{"formula": "magnesium cadmium tin phosphide MgCdSn2P4", "sg": "I-4", "xc": "DFT-r2SCAN", "mean atomic volume [Å3/atom]": 25.2}
{"formula": "MgHg2Se2S", "sg": "Cmc21", "xc": "DFT-HSE06", "mean atomic volume [Å3/atom]": 27.1}
{"formula": "NaMoN2", "sg": "Pbca", "case": "(011) surface", "xc": "DFT-r2SCAN", "electron work function [eV]": 2.69}
{"formula": "magnesium vanadium oxide MgVO3", "sg": "Cmcm", "xc": "r2SCAN+U", "mean atomic volume [Å3/atom]": 13.9, "experiment": "MgVO3 (Cmmm): volume 13.88 Å³/atom (diffraction)"}
{"formula": "CdAl4P4Se", "sg": "R3m", "xc": "DD-r2SCANH with spin-orbit coupling", "DD-r²SCANH direct–fundamental gap difference E_g,dir − E_g [eV]": 0.90}
{"formula": "Ho-Cu-Zn compound Ho2Cu2Zn", "sg": "P4/mbm", "case": "(110) surface plane", "xc": "DFT-r2SCAN", "γ_surf [J m-2]": 1.29}
{"formula": "Ga2SbAs", "sg": "I-42d", "xc": "r2SCAN+rVV10", "equilibrium crystal shape (ECS) elongation": 1.03, "flatness of the Wulff construction": 1, "relative area of the most exposed facet family in the Wulff construction [%]": 53, "weighted surface energy of the Wulff shape [J m-2]": 0.774, "energy of formation for a particle 5 nanometres in size [eV atom⁻¹]": -0.151, "equilibrium morphology sphericity": 0.94}
{"formula": "yttrium oxyhydroxide", "sg": "P2_1/m", "xc": "DFT-r2SCAN", "total magnetic moment per atom [Bohr magnetons per atom]": 0.00}
{"formula": "Gd-Ga compound GdGa", "sg": "Cmcm", "xc": "DFT-r2SCAN", "maximum local magnetic moment [μ_B]": 7.25, "spontaneous magnetization [T]": 1.83, "absolute spin polarisation at the Fermi level [%]": 16, "energy gain of the FM state over the most stable alternative spin configuration [meV per magnetic atom]": 6, "experiment": "ordered moment 6.7 μB (for Gd, 3.6 K, neutron powder diffraction)"}
{"formula": "Bi13O20", "sg": "I23", "case": "(111) surface", "xc": "DFT-r2SCAN", "remark": "may be polar", "γ_surf [J m-2]": 0.47}
{"formula": "Sr-Zn-Sn compound Sr2ZnSn3", "sg": "P6_3/mmc", "case": "(10-13) surface plane", "xc": "DFT-r2SCAN", "γ_surf [J m-2]": 0.69}
{"formula": "La2Ni4GaSi3", "sg": "P4mm", "xc": "DFT-r2SCAN", "calculated density [g/cc]": 6.65, "E_compound − E_competing phases [meV/atom]": 26, "cohesive energy [eV atom⁻¹]": 5.05, "total density of states (TDOS) at E_F [per eV per atom]": 0.77}
{"formula": "zinc beryllium selenide Zn3BeSe4", "sg": "P-43m", "xc": "DFT-r2SCAN", "remark": "no self-trapped carrier was found", "E_ST(h⁺) [eV]": 0.00}
{"formula": "Sc10Ge3Te3", "sg": "P-62m", "xc": "r2SCAN+rVV10", "surface energy for the energetically favored orientation and termination [J m-2]": 0.55, "Φ (lowest-energy face, lowest-energy termination) [eV]": 3.46}
{"formula": "SnSiO3", "sg": "P2/c", "xc": "DFT-r2SCAN", "electronic part of the relative permittivity at the r²SCAN level": 3.68}
{"formula": "zirconium niobium carbide ZrNb3C4", "sg": "R-3m", "xc": "DFT-r2SCAN", "ΔH_f [eV atom⁻¹]": -0.74}
{"formula": "gold mercury arsenide AuHg8As15", "sg": "Cm", "xc": "r2SCAN+rVV10", "total magnetic moment per atom [Bohr magnetons per atom]": 0.00}
{"formula": "L11 PtAg", "sg": "R-3m", "xc": "DFT-r2SCAN", "calculated density [g/cc]": 15.70, "E_compound − E_competing phases [meV/atom]": -26, "cohesive energy [eV atom⁻¹]": 4.36, "total density of states (TDOS) at E_F [per eV per atom]": 0.39}
{"formula": "Cu24CoSn4W3S32", "sg": "I-42m", "xc": "DFT-r2SCAN", "ΔH_f [eV atom⁻¹]": -0.43}
{"formula": "In3Te2Se2", "sg": "C2/m", "xc": "r2SCAN+rVV10", "calculated density [g/cc]": 6.47, "E_compound − E_competing phases [meV/atom]": 34, "cohesive energy [eV atom⁻¹]": 3.14, "total density of states (TDOS) at E_F [per eV per atom]": 0.20}
{"formula": "Zr-Rh-Cu compound ZrRhCu2", "sg": "I4/mmm", "case": "(116) surface plane", "xc": "r2SCAN+rVV10", "γ_surf [J m-2]": 2.34}
{"formula": "Nd-U-Ni compound NdU2Ni9", "sg": "R-3m", "xc": "DFT-r2SCAN", "r.m.s. velocity on the Fermi surface [10⁵ m/s]": 1.39, "ω_p,a [eV]": 1.55, "plasma frequency along the b axis [eV]": 1.55, "c-axis plasma frequency [eV]": 1.84}
{"formula": "Cd2Zn2TeSe3", "sg": "C2", "xc": "DFT-r2SCAN", "ΔH_f [eV atom⁻¹]": -0.73}
{"formula": "Ba3ZnSb2O9", "sg": "P63/mmc", "xc": "DFT-r2SCAN", "ΔH_f [eV atom⁻¹]": -2.32}